Simulation summary

With r²SCAN, we obtain for Ag₂Ga₂LaSr [P3̄m1, #164] (remark: doubtful: the k-mesh, or the interpolation on it, may be too coarse; without LO-TO splitting) a top zone-centre optical mode of 159 cm-1.

Calculations on PbZn3TeSe3 [Pm] with HISS (remark: without LO-TO splitting) yield a top zone-centre optical mode of 228 cm-1.

With PET-OMat-S (machine-learned potential), we obtain for AlCu₂Ti [Fm3̄m, #225] (-0.8% biaxial strain in the (001) plane) (remark: without LO-TO splitting) a top zone-centre optical mode of 288 cm-1.

Measurements on O2Si (rutile (stishovite), P42/mnm) at ambient pressure find a highest zone-centre phonon of 967 cm⁻¹ (Raman scattering). Calculations on pyrite-type O₂Si (at 6 GPa) with PBEsol (remark: without LO-TO splitting) yield a top zone-centre optical mode of 823 cm-1.

Calculations on BaCl₆Na₂Sn [R3, #146] with HSE06 (remark: without LO-TO splitting) yield a top zone-centre optical mode of 213 cm-1.

Calculations on TiTaCu2 [P-6m2] with HSE06 (remark: without LO-TO splitting) yield a top zone-centre optical mode of 233 cm-1.

Calculations on SeTi₂ [P6₃/mmc, #194] (on the lattice of Zr2Se) with PBEsol (remark: without LO-TO splitting) yield a top zone-centre optical mode of 212 cm-1.

In the lab, RbAgC2 (P4/mmm) shows a highest zone-centre phonon of 1961 cm⁻¹ (powder, Raman). Calculations on RbAgC2 [P4/mmm] with optB86b-vdW (remark: without LO-TO splitting) yield a top zone-centre optical mode of 1969 cm-1.